DFT results

* ordered Mg0.6Hg0.4O (#71): GGA-PBEsol (remark: without LO-TO splitting) highest phonon wavenumber at q = 0 (without LO–TO splitting) 583 1/cm
* Pt6SnPb5 (#155), -2.25% biaxial strain in the (0001) plane, other dimensions held: PET-MAD-S 1.6 (machine-learned potential) (remark: without LO-TO splitting) highest phonon wavenumber at q = 0 (without LO–TO splitting) 176 1/cm
* Pb3Cd2S2Se3 (R3m): r²SCAN (remark: without LO-TO splitting) highest phonon wavenumber at q = 0 (without LO–TO splitting) 234 1/cm
* BaAu2BAs (#107): PET-OMat-S (machine-learned potential) (remark: without LO-TO splitting) highest phonon wavenumber at q = 0 (without LO–TO splitting) 652 1/cm
* NaTl3Br4 (#65), +3% uniaxial strain along [010], other dimensions held: r²SCAN (remark: without LO-TO splitting) highest phonon wavenumber at q = 0 (without LO–TO splitting) 114 1/cm
* IrCuAl2 (#187): r²SCAN (remark: without LO-TO splitting) highest phonon wavenumber at q = 0 (without LO–TO splitting) 352 1/cm
* NaTlSe2 (P-6m2): GGA-PBEsol (remark: without LO-TO splitting) highest phonon wavenumber at q = 0 (without LO–TO splitting) 197 1/cm
* Cu7Al (Fm-3m), on the lattice of Rh7Al: HSE (remark: without LO-TO splitting) highest phonon wavenumber at q = 0 (without LO–TO splitting) 240 1/cm
* PbSiO4 (P2/c): GGA-PBEsol (remark: without LO-TO splitting) highest phonon wavenumber at q = 0 (without LO–TO splitting) 792 1/cm
* CaPb2SnTe4 (#10), +2.4% uniaxial strain along [001], other dimensions held: GGA-PBEsol (remark: without LO-TO splitting) highest phonon wavenumber at q = 0 (without LO–TO splitting) 167 1/cm
* Au3Zn (#123): GGA-PBEsol (remark: without LO-TO splitting) highest phonon wavenumber at q = 0 (without LO–TO splitting) 177 1/cm
* ordered In0.6Ga0.4As0.8Sb0.2 (#160): GGA-PBEsol (remark: without LO-TO splitting) highest phonon wavenumber at q = 0 (without LO–TO splitting) 252 1/cm
* In3N2P (#156), +1% uniaxial strain along [11-20]: SevenNet-0 (machine-learned potential) (remark: without LO-TO splitting) highest phonon wavenumber at q = 0 (without LO–TO splitting) 477 1/cm
* Al4SbP3 (P21), on the lattice of Al4SbAs3: GGA-PBEsol (remark: without LO-TO splitting) highest phonon wavenumber at q = 0 (without LO–TO splitting) 390 1/cm
* YScAl2N4 (#99): r2SCAN+D3(BJ)-ATM (remark: without LO-TO splitting) highest phonon wavenumber at q = 0 (without LO–TO splitting) 836 1/cm
* RbLaHgBr6 (P312), at 1 GPa: HSE (remark: without LO-TO splitting) highest phonon wavenumber at q = 0 (without LO–TO splitting) 168 1/cm
* V6WO12 (#148): PET-OMat-S (machine-learned potential) (remark: without LO-TO splitting) highest phonon wavenumber at q = 0 (without LO–TO splitting) 785 1/cm
* SiP (#166): DFT-LDA (remark: without LO-TO splitting) highest phonon wavenumber at q = 0 (without LO–TO splitting) 561 1/cm; vs measured: SiP (Cmc21): highest zone-centre phonon 554 cm⁻¹ (polarised Raman)
* ScPdGa (#187): PET-OMat-S (machine-learned potential) (remark: without LO-TO splitting) highest phonon wavenumber at q = 0 (without LO–TO splitting) 218 1/cm
* LaYV2O8 (#119), at 12 GPa: r²SCAN (remark: without LO-TO splitting) highest phonon wavenumber at q = 0 (without LO–TO splitting) 971 1/cm
* FrLaS2 (#194): PET-MAD-S 1.6+D3(BJ) (machine-learned potential) (remark: without LO-TO splitting) highest phonon wavenumber at q = 0 (without LO–TO splitting) 245 1/cm
* SrIr2In2 (I4/mmm): r²SCAN (remark: without LO-TO splitting) highest phonon wavenumber at q = 0 (without LO–TO splitting) 207 1/cm
* Nb2AuC (R-3m), +0.5% biaxial strain in the (10-10) plane: r²SCAN (remark: without LO-TO splitting) highest phonon wavenumber at q = 0 (without LO–TO splitting) 640 1/cm
* SrTiO3 (#161): GGA-PBEsol (remark: without LO-TO splitting) highest phonon wavenumber at q = 0 (without LO–TO splitting) 823 1/cm; vs measured: SrTiO3 (cubic perovskite, Pm-3m): highest zone-centre phonon 546.1 cm⁻¹ (single crystal, 300 K, FTIR reflectivity)